| compound | space group | case | theory | remark | result | measured |
|---|---|---|---|---|---|---|
| trigonal GaAl3N4 | P3m1 | with +3% equibiaxial strain applied parallel to (0001) | HSE06+D3(BJ) | - | calculated widest gap near the Fermi level 4.285 eV; calculated gap between filled and empty levels 4.285 eV | Al0.75Ga0.25N (alloy, wurtzite, P63mc): band gap 5.25 eV (film, 300 K, deep-UV photoluminescence) |
| monoclinic Ga2Al2GeO8 | C2/m | - | HSE06@PBE | - | calculated widest gap near the Fermi level 4.948 eV; calculated gap between filled and empty levels 4.948 eV | - |
| Al2GaP2As | Imm2 | - | HSE06@PBE | - | calculated widest gap near the Fermi level 2.094 eV; calculated gap between filled and empty levels 2.094 eV | - |
| Mg2SSe | R3m | Sb substituting for Mg (next to 3 S and 1 Se), 1 in 14 | LDA | - | calculated widest gap near the Fermi level 1.241 eV; calculated gap between filled and empty levels 0.218 eV | - |
| trigonal Mg2Zn2SSe3 | P3m1 | - | TASK | - | calculated widest gap near the Fermi level 3.566 eV; calculated gap between filled and empty levels 3.566 eV | - |
| orthorhombic HfZrO4 | Cmmm | neutral Hf monovacancy, supercell size: 24 atoms | RPBE | doubtful | calculated widest gap near the Fermi level 3.411 eV | - |
| orthorhombic SnSiO4 | Cmmm | Cl substitutional on O (3-fold site), site fraction 1/16 | PBE | - | calculated widest gap near the Fermi level 1.151 eV; calculated gap between filled and empty levels 0.000 eV | - |
| orthorhombic GeSi3 | Amm2 | neutral Ge-on-Si antisite (next to 4 Si), 32-atom supercell at +0.75% (11-20) epitaxial strain | HSE06@PBE | - | calculated widest gap near the Fermi level 0.808 eV; calculated gap between filled and empty levels 0.808 eV | - |
| monoclinic Ge2SiN4 | Pm | neutral Ge self-interstitial, supercell size: 28 atoms | AM05 | - | calculated widest gap near the Fermi level 1.528 eV; calculated gap between filled and empty levels 1.528 eV | - |
| rhombohedral WMoS4 | R3m | P substitutional on S (site 4 of 4), site fraction 1/16 | PBE+D3(BJ) | - | calculated widest gap near the Fermi level 0.561 eV; calculated gap between filled and empty levels 0.000 eV | Mo0.5W0.5S2 (R3m): band gap 2.2 eV (nanostructure, 1 layer, 295 K, scanning tunnelling spectroscopy) |
| orthorhombic Na2SeO4 | Fddd | neutral Na self-interstitial, supercell size: 28 atoms | SCAN | - | calculated widest gap near the Fermi level 1.477 eV; calculated gap between filled and empty levels 0.965 eV | - |
| tetragonal Lu2NbVO8 | I-4 | Eu substitutional on Lu (site 2 of 2), site fraction 1/4 | HSE06 | doubtful | calculated widest gap near the Fermi level 3.505 eV | - |
| tetragonal ZnS | I-4m2 | with -1% equibiaxial strain applied parallel to (001) | LDA | - | calculated widest gap near the Fermi level 1.979 eV; calculated gap between filled and empty levels 1.979 eV | unstrained ZnS (phase not stated): band gap 3.6 eV (300 K) |
| rhombohedral Na2SnWO6 | R-3 | Mo substitutional on W, site fraction 1/4 | PBEsol | - | calculated widest gap near the Fermi level 2.533 eV; calculated gap between filled and empty levels 2.533 eV | - |
| LiAlO2 | P41212 | - | RPBE+D3 | - | calculated widest gap near the Fermi level 4.934 eV; calculated gap between filled and empty levels 4.934 eV | - |
| perovskite RbMnF3 | Pm-3m | neutral Mn monovacancy, supercell size: 30 atoms | PBE | - | calculated widest gap near the Fermi level 0.952 eV; calculated gap between filled and empty levels 0.000 eV | - |
| spinel CoCr2O4 | Fd-3m | - | PBE | - | calculated widest gap near the Fermi level 0.576 eV; calculated gap between filled and empty levels 0.576 eV | band gap 2.5 eV (single crystal, 10 K, optical conductivity onset from reflectivity) |
| triclinic Ge3Si | P-1 | neutral Ge monovacancy (next to 3 Ge and 1 Si), supercell size: 32 atoms | r2SCAN | - | calculated widest gap near the Fermi level 0.202 eV; calculated gap between filled and empty levels 0.000 eV | - |
| tetragonal SnSi2 | I-4m2 | Bi substitutional on Sn, site fraction 1/10 | PBE | - | calculated widest gap near the Fermi level 0.261 eV; calculated gap between filled and empty levels 0.000 eV | - |
| tetragonal MgGa2GeN4 | I-4 | neutral Ge monovacancy, supercell size: 40 atoms | LDA | - | calculated widest gap near the Fermi level 1.295 eV; calculated gap between filled and empty levels 0.125 eV | - |
| W2Se3Te | P-3m1 | - | B3LYP | - | calculated widest gap near the Fermi level 1.679 eV; calculated gap between filled and empty levels 1.679 eV | - |
| monoclinic Cu2ScAlO4 | P2/m | neutral Al monovacancy, supercell size: 32 atoms | vdW-DF-C09 | - | calculated widest gap near the Fermi level 2.780 eV; calculated gap between filled and empty levels 0.000 eV | - |
| rhombohedral CdBe3SSe3 | R3m | - | LDA | - | calculated widest gap near the Fermi level 2.572 eV; calculated gap between filled and empty levels 2.572 eV | - |
| monoclinic Cs2Ge2Cl3Br3 | Cm | neutral Br-on-Cl antisite (1-fold site), supercell size: 30 atoms | SCAN | - | calculated widest gap near the Fermi level 0.853 eV; calculated gap between filled and empty levels 0.853 eV | - |
| wurtzite CdSe | P6_3mc | neutral Cd monovacancy, supercell size: 36 atoms | PBE+D3 | - | calculated widest gap near the Fermi level 0.785 eV; calculated gap between filled and empty levels 0.000 eV | undoped CdSe (hexagonal, P63mc): band gap 1.8 eV |
| 3R-AgInO2 | - | Pb substitutional on Ag, site fraction 1/7 | PBE | - | calculated widest gap near the Fermi level 1.045 eV; calculated gap between filled and empty levels 0.000 eV | undoped AgInO2 (3-layer polytype, R-3m): band gap 2.05 eV (powder, diffuse reflectance) |
| tetragonal Be3ZnO4 | I-42m | neutral Zn-on-Be antisite (site 2 of 2), 32-atom supercell at +0.5% (001) epitaxial strain | PBE0@PBE | - | calculated widest gap near the Fermi level 6.726 eV; calculated gap between filled and empty levels 6.726 eV | - |
| Sr2PbO4-type Cd2SnO4 | - | - | PBE | - | calculated widest gap near the Fermi level 0.494 eV; calculated gap between filled and empty levels 0.494 eV | - |
| Si2N2O | Cmc21 | neutral Si vacancy, 30-atom cell | PBEsol | - | calculated widest gap near the Fermi level 4.238 eV; calculated gap between filled and empty levels 0.174 eV | - |
| trigonal AlBP2 | P3m1 | - | HSE06 | - | calculated widest gap near the Fermi level 1.300 eV; calculated gap between filled and empty levels 1.300 eV | - |
| tetragonal GeSi2N4 | I-42d | In substitutional on Si, 25% In doping | vdW-DF-cx | - | calculated widest gap near the Fermi level 1.792 eV; calculated gap between filled and empty levels 0.000 eV | - |
| double perovskite Ba2ZnWO6 | - | neutral Zn-on-W antisite, supercell size: 40 atoms | HSE06 | - | calculated widest gap near the Fermi level 3.701 eV; calculated gap between filled and empty levels 0.000 eV | - |